| crystal | space group | system | experimental value | method | remark | volume [Å³ per atom] |
|---|---|---|---|---|---|---|
| BiCo<sub>6</sub>InN<sub>2</sub> | P4/mmm, #123 | - | - | PBEsol | - | 11.4 |
| SrErFe<sub>4</sub>O<sub>7</sub> | C2, #5 | - | - | PBE+U | - | 13.8 |
| Ti3MoN2 | C222 | - | - | PET-OMat-S (machine-learned potential) | - | 12.6 |
| Cs4ZnCl6 | Im-3m | - | - | PET-OMat-S (machine-learned potential) | - | 43.4 |
| 14H-carborundum | P3m1, #156 | biaxial ε<sub>∥</sub> = +1.5%, (10-10) plane | unstrained SiC (P3m1): volume = 10.35 Å³/atom (diffraction) | MACE-MPA-0 (machine-learned potential) | - | 10.8 |
| V<sub>3</sub>Al<sub>2</sub>N | P4<sub>1</sub>32, #213 | - | - | PET-OMat-S (machine-learned potential) | - | 12.1 |
| gamma-TiCu | P4/nmm | -3% uniaxial strain along [001] | unstrained TiCu (P4/nmm): volume = 14.22 Å³/atom (diffraction) | EAM (force field) | - | 14.8 |
| ordered W<sub>0.75</sub>Mo<sub>0.25</sub>S<sub>2</sub> | Imm2, #44 | biaxial ε<sub>∥</sub> = +1.6%, (010) plane | - | MACE-MPA-0+D3(BJ) (machine-learned potential) | - | 18.4 |
| Ta<sub>2</sub>NbWO<sub>8</sub> | P-1, #2 | - | - | PBE | - | 11.7 |
| TaNb<sub>2</sub>P<sub>3</sub> | I4/mmm, #139 | - | - | SevenNet-l3i5 (machine-learned potential) | doubtful: it relaxed to a cell whose proportions differ from the given one's by over 8% | 16.8 |
| rhombohedral nickel subselenide | - | - | volume = 15.22 Å³/atom (diffraction) | PBEsol | - | 14.5 |
| Ag<sub>2</sub>Ge<sub>2</sub>O<sub>3</sub> | R-3m, #166 | at 4.5 GPa | - | PET-OMAD-S (machine-learned potential) | - | 13.5 |
| ScAg<sub>3</sub>C | Pm-3m, #221 | - | - | r2SCAN | - | 16.4 |
| Cd2SSe | P4/mmm | - | - | PBEsol+SOC | - | 21.0 |
| CaCo2Ge2 | I4/mmm | - | - | PBEsol | - | 15.7 |
| NbZrV2Si4 | Pmm2 | at 4 GPa | - | r2SCAN | - | 14.8 |